Computed values

crystal	space group	case	functional	remark	result	lab value
Co3Al2Si	P4/mmm	-	HSE06	-	magnetization M 0.31 μ_B/atom	-
rhombohedral lanthanum gallium oxide	R-3c, no. 167	-3% uniaxial strain along [0001], other dimensions held	r2SCAN	-	E_strained − E_unstrained 12.06 meV per atom; tension-positive uniaxial stress -10.86 GPa	-
tetragonal ordered Sn0.5Ge0.5O2	I-4m2, no. 119	-	r2SCAN	-	heat of formation -1.70 eV/atom	-
chalcopyrite magnesium silicon diphosphide	-	-	PBEsol	-	atomic volume 20.7 Å3/atom	volume = 20.65 Å³/atom (diffraction)
orthorhombic SrCaTi2O6	Imm2, no. 44	-	PBEsol	-	lowest zone-centre optic mode frequency (negative when imaginary) -82.00 cm⁻¹	-
trigonal SrMgRh2Ge2	P-3m1, no. 164	on the lattice of CaMgRh2Ge2	BEEF-vdW	-	near-Fermi-level density of states (DOS, window half-width ≈ 0.2 eV) 0.540 states/eV per atom	-
TiAg	P4/mmm	-	HSE06	-	lowest zone-centre optic mode frequency (negative when imaginary) 163.5 cm⁻¹	-
Mg4HgS5	R3m	-	PET-MAD-S 1.6 (machine-learned potential)	-	G_VRH 18.97 GPa; Young's modulus (Voigt–Reuss–Hill average) 51.26 GPa; single-crystal elastic constant C11 88.40 GPa; single-crystal elastic constant C12 44.89 GPa; single-crystal elastic constant C13 38.24 GPa; single-crystal elastic constant C33 96.36 GPa	-
tetragonal Fe2CoMn2Ni	P4mm, no. 99	on the lattice of Fe2CoPt2Ni	PBEsol	doubtful; without LO-TO splitting	top zone-centre optical mode 218 cm⁻¹	-
monoclinic TiRhCu	C2/c, no. 15	+3% biaxial strain in the (010) plane	BLYP	-	near-Fermi-level density of states (DOS, window half-width ≈ 0.2 eV) 0.602 states/eV per atom; E_strained − E_unstrained 23.00 meV per atom; half-trace of the in-plane stress tensor (compression negative) 7.418 GPa	-
CsCl-type YIn	-	-	mBEEF	-	near-Fermi-level density of states (DOS, window half-width ≈ 0.2 eV) 0.525 states/eV per atom; average electron speed at the Fermi level 4.788 10⁵ m/s; orientationally averaged unscreened plasma frequency 3.906 eV; ρ × λ (directional average) 20.36 10⁻¹⁶ Ω m²	-
tetragonal Sr2CaBN3	P4/mmm, no. 123	-	HSE06	-	lattice parameter along the a axis 3.709 angstrom; lattice constant c 8.459 angstrom; D_calc 3.827 g cm⁻³; average nearest-neighbor distance ⟨dNN⟩ 1.978 angstrom	-
trigonal Sn2PtS3Se3	P3m1, no. 156	+2.4% uniaxial strain along [0001]	r2SCAN+D3(BJ)	-	E_strained − E_unstrained 0.952 meV per atom; tension-positive uniaxial stress 0.537 GPa	-
tetragonal Mg3Cu2In	P4/mmm, no. 123	+1.5% biaxial strain in the (001) plane, other dimensions held	PBEsol	doubtful: the k-mesh, or the interpolation on it, may be too coarse	E_strained − E_unstrained 3.747 meV per atom; half-trace of the in-plane stress tensor (compression negative) 1.851 GPa	-
tetragonal AgInCl4	I-4, no. 82	at 3 GPa	PET-MAD-S 1.6 (machine-learned potential)	-	atomic volume 25.2 Å3/atom	-
Sc3Cu2Al	P4/mmm	-	r2SCAN	-	near-Fermi-level density of states (DOS, window half-width ≈ 0.4 eV) 0.628 states/eV per atom	-